First-principles data

Within HISS, WPt3 (space group Pm-3m) is found to have a V/N of 15.0 Å3/atom.
Within r²SCAN, fcc Ir (space group Fm-3m) is found to have a V/N of 14.2 Å3/atom. When Ir (Fm-3m) is measured, the volume is 14.15 Å³/atom (diffraction).
Within LDA, PbCa2Cl6 (space group C2/m) is found to have a V/N of 24.9 Å3/atom.
Lu2Pt2Al (space group C2/m) was studied in HSE06, where its V/N equals 20.0 Å3/atom.
Within PET-OMat-S (machine-learned potential), GaIn3PSb3 (space group R3m) (pressurized to 2 GPa) is found to have a V/N of 31.0 Å3/atom.
Zr3Al (space group P6_3/mmc) was studied in SG4, where its V/N equals 20.5 Å3/atom. Experiment gives Zr3Al (Pm-3m) a volume of 21.18 Å³/atom (diffraction).
TiZr2Se6 (space group C2/m) was studied in r2SCAN+rVV10, where its V/N equals 24.5 Å3/atom.
Within r²SCAN, GePb5C2 (space group Pmm2) is found to have a V/N of 26.2 Å3/atom.
Within HSEsol, Mo6SiAs (space group Pm-3) is found to have a V/N of 14.3 Å3/atom.
Within SevenNet-l3i5 (machine-learned potential), Cu2SiS3 (space group Cmc2_1) (uniaxially strained by -2% along [100]) is found to have a V/N of 17.7 Å3/atom.
Within HSE06, Bi2O3 (space group R-3c) is found to have a V/N of 16.3 Å3/atom. Experiment gives Bi2O3 (P-421c) a volume of 16.88 Å³/atom (diffraction).
Zn3LiZr4 (space group P4/mmm) was studied in PET-OMat-S (machine-learned potential), where its V/N equals 18.7 Å3/atom.